Computed values

Q: What does r2SCAN+D4 give for triclinic HgGe₁₅Si₁₆S₄₈ (space group P1)?
A: The formation energy is -0.54 eV/atom.

Task: estimate the r2SCAN+U result for majindeite (Mg₂Mo₃O₈).
Answer: net magnetic moment 0.00 μB/atom

Task: estimate the r2SCAN meta-GGA result for orthorhombic NaTeF₅ (sodium pentafluorotellurate(IV)) (space group Pnma).
Answer: density 3.86 g/cm³, energy above competing phases -46 meV/atom and cohesive energy 3.62 eV/atom

Q: What does r2SCAN meta-GGA give for the trigonal W₂Al (011̄1) surface (space group P3̄m1) (remark: on (01−11), next to W, at a higher saddle than the lowest, with the bond at 1.20 Å)?
A: The transition-state energy for splitting N2 in r2SCAN is -0.347 eV.

Task: estimate the HSE06 with spin-orbit coupling where it matters, at 300 K result for monoclinic Ag₂ZnGeSeS₃ (space group Cm).
Answer: density-of-states mass of the holes in HSE06 1.64 mₑ

Q: What does r2SCAN meta-GGA give for the orthorhombic Ti₄Mo₂Si₅ (010) surface (space group Ibam)?
A: The surface energy is 2.27 J/m2.

Task: estimate the r2SCANh result for trigonal La₇ScTi₈Sb₈O₄₈ (space group P312).
Answer: theoretical band gap 4.38 eV

Experiment gives SbSiTe3 (R-3) a band gap of 0.6 eV (powder, optical absorption edge).
Q: What does HSE06 hybrid DFT give for SbSiTe3 (space group R-3)?
A: The theoretical least direct gap is 0.98 eV.

Q: What does r2SCAN meta-GGA give for hexagonal Ti₃Cu₄Al₂ (space group P6₃/mcm)?
A: The density is 5.87 g/cm³, the energy above competing phases is 83 meV/atom, the cohesive energy is 4.33 eV/atom and the states at Fermi level is 0.62 per eV per atom.

Q: What does HSE06 hybrid DFT give for RaTaO2N (space group P4/mmm)?
A: The theoretical band gap is 1.36 eV.

Q: What does the study of a defect (r2SCAN, against HSE06's band edges) give for Niᵢ in weberite-type La₃TaO₇?
A: The defect's formation energy in mid-gap, under the growth that favours it is 0.50 eV and the interstitial's formation energy in mid-gap, from its element is 0.50 eV.

Q: What does r2SCAN meta-GGA give for tetragonal Pd₁₅AgSn₄ (space group P4/mmm)?
A: The bulk modulus is 164 GPa.

Task: estimate the r2SCAN meta-GGA result for orthorhombic Rb₅DyO₄ (space group Pbca).
Answer: density 4.38 g/cm³ and energy above competing phases 7 meV/atom

Task: estimate the r2SCAN meta-GGA result for orthorhombic ZrGe₂ (zirconium digermanide) (space group Cmcm).
Answer: density 7.17 g/cm³, energy above competing phases -43 meV/atom, cohesive energy 5.11 eV/atom and states at Fermi level 0.26 per eV per atom

Task: estimate the DD-RSH-CAM, as a correction to r2SCAN+rVV10 result for the (10-1) surface of X2-Sc2SiO5 (space group C2/c).
Answer: ionisation energy by DD-RSH-CAM 9.80 eV and electron affinity by DD-RSH-CAM 1.42 eV

Q: What does r2SCAN-L give for cubic Lu₂Sn₂O₇ (lutetium stannate) (space group Fd3̄m) (element: O)?
A: The mean shielding of ¹⁷O is 59 ppm and the spread of ¹⁷O's shielding between its sites is 153 ppm.